| crystal | space group | functional | remark | result | experimental value |
|---|---|---|---|---|---|
| CCsI14Zr6 | Cmce, no. 64 | r2SCAN+rVV10 | - | number of electrons in occupied 5p states per Cs atom 6.0; barycentre of the filled part of the Cs 5p band referenced to the valence band edge E_v -9.65 eV; number of electrons in occupied 4d states per Zr atom 3.0; barycentre of the filled part of the Zr 4d band referenced to the valence band edge E_v -3.20 eV; number of electrons in occupied 2p states per C atom 3.3; barycentre of the filled part of the C 2p band referenced to the valence band edge E_v -4.05 eV | - |
| C8H6Cl3NO | Pc, no. 7 | r2SCAN+rVV10 | - | B/G 2.10; v_l 3.62 km s⁻¹; shear-wave speed c_s 1.96 km s⁻¹; mean acoustic wave velocity 2.18 km s⁻¹; Debye temperature T_D 288 K; lower limit of lattice thermal conductivity 0.82 W/mK | - |
| CrN (chromium mononitride) | I4/m, no. 87 | r2SCAN meta-GGA | - | bulk elastic modulus 88 GPa | CrN (Pnma): bulk modulus = 262 GPa (powder, 295 K, synchrotron XRD in a diamond-anvil cell) |
| Ba3NiSb2O9 | P-3m1 | r2SCAN+U | - | valence-band separation E_v1 − E_v2 within the VBM spin channel 0.01 eV | - |
| Hf6PtTe2 | P-62m, no. 189 | r2SCAN meta-GGA | metallic, and in good metals electrons carry most of the heat | B/G 2.24; v_l 4.04 km s⁻¹; shear-wave speed c_s 2.14 km s⁻¹; mean acoustic wave velocity 2.39 km s⁻¹; Debye temperature T_D 257 K; lower limit of lattice thermal conductivity 0.61 W/mK | - |
| LaRhIrP2 | P4/nmm | r2SCAN meta-GGA | - | enthalpy of formation -1.21 eV per atom | - |
| Bi2LaNa3S6 | C2/m, no. 12 | r2SCAN meta-GGA | - | unsigned quadrupole coupling constant (QCC) of Bi 3.36 MHz; highest NQR transition frequency for Bi 0.549 MHz | - |
| AsTe2Y3 | P-3m1, no. 164 | HSE06 hybrid DFT | - | computed bandgap energy 0.00 eV | - |